Simulation summary

Bi2CdS4 (bismuth cadmium sulfide) (space group C2/m) / r²SCAN0 / theoretical energy band gap 3.01 eV
Tl4CdI6 (space group P4/mnc), on the r2SCAN+rVV10 structure / B3LYP (remark: it relaxed far from the starting structure) / theoretical energy band gap 3.08 eV [expt.: optical gap = 2.8 eV (at an unstated temperature)]
Sr2CuO2Br2 (space group I4/mmm) / HSE06+D3 / theoretical energy band gap 2.72 eV
calcite-type GaBO3, at the r2SCAN geometry / mTASK / theoretical energy band gap 6.22 eV
α-Cs3Sb2Cl9 (space group P321), at the r2SCAN+rVV10 geometry / G0W0 from PBE / theoretical energy band gap 3.72 eV [expt.: optical gap = 2.86 eV (single crystal, 295 K, UV-vis absorption edge)]
alpha-BeBr2 / HSE06+D3 / theoretical energy band gap 6.55 eV
monazite-type SrSeO4, at the r2SCAN geometry / PBEsol with ACBN0's U's / theoretical energy band gap 5.89 eV
spinel CdCr2Se4 (space group Fd-3m) / HSEsol / theoretical energy band gap 1.27 eV [expt.: band gap = 1.16 eV (20 K)]
Pb3BiV3O12 (lead bismuth vanadium oxide) (space group Cc) / rVV10 / theoretical energy band gap 2.52 eV
KTaO3 (potassium tantalum oxide) (space group Pm-3m) / B3LYP / theoretical energy band gap 3.87 eV [expt.: band gap = 3.5 eV (n-type)]
galena (PbS) (space group Fm-3m) / PBE0 / theoretical energy band gap 1.37 eV [expt.: band gap = 0.42 eV (NaCl type, 300 K, direct)]
CuFeS2 (space group I-42d), on the r2SCAN structure / G0W0 from HSE06 with spin-orbit coupling / theoretical energy band gap 1.22 eV [expt.: band gap = 0.53 eV (chalcopyrite)]